We ran PET-MAD-S 1.6 (machine-learned potential) on Nb₂W₃ in I4/mmm and found that its volume is 16.8 Å³/atom.
We ran PBEsol on GaIn₂P₃ in Cm and found that its volume is 23.5 Å³/atom.
When Ga4PAs3 in P3m1 (at 1.5 GPa) is calculated with GFN1-xTB (tight binding), the volume is 23.0 Å³/atom.
When S₅V₂ in I4/mmm is calculated with PBE, the volume is 29.3 Å³/atom.
We ran PBE on As₃Ga₂In₂Sb in P3m1 and found that its volume is 28.2 Å³/atom.
When GeMo₂Si₅W in Cm is calculated with r²SCAN, the volume is 13.7 Å³/atom.
When Cu3FeSi4 in R3 is calculated with PBE, the volume is 12.5 Å³/atom.
We ran PBEsol on Ge5C7 in Cm and found that its volume is 12.2 Å³/atom.
We ran PBE on As₃Ga₃InSb in Pmm2 and found that its volume is 26.6 Å³/atom.
We ran PBE on TaW₆ in Fmmm and found that its volume is 16.4 Å³/atom.
We ran PET-OMAD-S (machine-learned potential) on O₆SnSr₂Ti in P4/mmm (at 4 GPa) and found that its volume is 12.3 Å³/atom.
We ran PBE on cubic CsCdCl3 in Pm-3m (+1.5% biaxial strain in the (001) plane) and found that its volume is 30.8 Å³/atom. In the lab, unstrained CsCdCl3 (Pm-3m) shows a volume of 28.12 Å³/atom (diffraction).
We ran rev-vdW-DF2 on W2S3Se in P3m1 and found that its volume is 18.8 Å³/atom.
We ran PET-OMAD-S (machine-learned potential) on CdMgSSe in P3m1 and found that its volume is 25.3 Å³/atom.
When ordered W₀.₅Mo₀.₅Sb in P6̄m2 (-0.8% biaxial strain in the (10-10) plane) is calculated with PBE, the volume is 19.9 Å³/atom.
When ordered HgSe₀.₅Te₀.₅ in R3̄m (at 0.5 GPa) is calculated with PET-OMat-S (machine-learned potential), the volume is 26.5 Å³/atom.
When NaAuCl2 in Amm2 (at 1 GPa) is calculated with PBEsol, the volume is 20.7 Å³/atom.
When LiPt₇ in Fm3̄m is calculated with RPBE, the volume is 15.4 Å³/atom. Measurements on LiPt7 (Fm-3m) find a volume of 14.41 Å³/atom (diffraction).
When wurtzite AlP is calculated with PBEsol, the volume is 20.4 Å³/atom.
We ran LAK on FePd in P6̄m2 and found that its volume is 14.7 Å³/atom.
We ran rSCAN on Ga₄Mn in Im3̄m and found that its volume is 17.2 Å³/atom.
When ordered Hf₀.₅Zr₀.₅O₂ in Pc (-1% biaxial strain in the (001) plane) is calculated with PET-OMAD-S+D3(BJ) (machine-learned potential), the volume is 10.7 Å³/atom.
We ran PBEsol on CdS in P3m1 (-1.5% biaxial strain in the (0001) plane) and found that its volume is 24.4 Å³/atom. In the lab, unstrained CdS (F-43m) shows a volume of 24.81 Å³/atom (diffraction).
When CrHfN₂ in P6̄m2 is calculated with PET-OMat-S (machine-learned potential), the volume is 9.9 Å³/atom.
We ran PET-OMAD-S (machine-learned potential) on orthorhombic GeNi in Pnma (-0.8% biaxial strain in the (010) plane) and found that its volume is 13.0 Å³/atom. Experimentally, unstrained GeNi (Pnma) has a volume of 13.40 Å³/atom (diffraction).
When layered perovskite F₄K₂Ni is calculated with PET-OMat-S (machine-learned potential), the volume is 15.6 Å³/atom. Measurements on it find a volume of 15.06 Å³/atom (diffraction).
When B₃N₄Sb in Imm2 is calculated with rVV10, the volume is 13.8 Å³/atom.
We ran PET-MAD-S 1.6 (machine-learned potential) on Hg3SSe2 in P-3m1 and found that its volume is 23.0 Å³/atom.
When HfO₆PbSr₂ in Fm3̄m is calculated with SevenNet-l3i5 (machine-learned potential), the volume is 14.9 Å³/atom.
When GeSi3O8 in C2/m is calculated with r²SCAN, the volume is 8.2 Å³/atom.
We ran PBEsol on NiOSrTe in Cmcm and found that its volume is 20.6 Å³/atom.
When O₈Ti₃V in C2/m (+0.75% biaxial strain in the (100) plane) is calculated with PBEsol, the volume is 10.2 Å³/atom.